- IrAs3 (iridium triarsenide) (#204): optB88-vdW bulk modulus 127 GPa; vs observed: bulk modulus = 150 GPa (skutterudite)
- galenobismutite (PbBi2S4): r²SCAN bulk modulus 34 GPa; vs observed: bulk modulus = 43.9 GPa (galenobismutite, single crystal, single-crystal X-ray diffraction)
- Ta4AlC3 (P63/mmc): rVV10 bulk modulus 234 GPa; vs observed: bulk modulus = 261 GPa (high-pressure X-ray diffraction)
- rock-salt LiBr (Fm-3m): vdW-DF2 bulk modulus 26 GPa; vs observed: bulk modulus = 23.8 GPa (NaCl structure, 298 K, adiabatic)
- strontianite (strontium carbonate) (#62): r2SCAN, Reuss's bound at 300 K bulk modulus 57 GPa; vs observed: bulk modulus = 58 GPa (strontianite, isothermal, pressure derivative assumed 4, DAC compression)
- cubic strontium titanate (#221): revTPSS bulk modulus 180 GPa; vs observed: bulk modulus = 179 GPa
- BaZnF4 (barium zinc fluoride) (#36): optB86b-vdW bulk modulus 59 GPa
- CaFeSi2O6 hedenbergite: r2SCAN, Reuss's bound, as under hydrostatic pressure bulk modulus 114 GPa; vs observed: bulk modulus = 118 GPa (hedenbergite, adiabatic)
- AlB2-type ScB2 (P6/mmm): PBEsol bulk modulus 201 GPa; vs observed: bulk modulus = 196 GPa (powder, high-pressure X-ray diffraction)
- Lu (P63/mmc): BEEF-vdW bulk modulus 47 GPa; vs observed: bulk modulus = 47.6 GPa (CRC handbook value)
- cubic rubidium borohydride (#216): RPBE bulk modulus 9 GPa; vs observed: RbBH4 (Fm-3m): bulk modulus = 14.5 GPa
- titanium aluminum carbide 312 MAX phase: vdW-DF3-opt2 bulk modulus 164 GPa; vs observed: bulk modulus = 165 GPa (295 K)
- PbFCl-type strontium fluorochloride: r²SCAN bulk modulus 55 GPa; vs observed: bulk modulus = 53.7 GPa
- chalcopyrite zinc tin phosphide (#122): optB88-vdW bulk modulus 65 GPa; vs observed: bulk modulus = 69.4 GPa (chalcopyrite, 298 K)
- geikielite (MgTiO3) (R-3): BLYP, under hydrostatic pressure bulk modulus 151 GPa; vs observed: bulk modulus = 161 GPa (single crystal, high-pressure single-crystal X-ray diffraction)
- Au (gold) (#225): PBE+D3 bulk modulus 164 GPa; vs observed: bulk modulus = 166 GPa (298 K)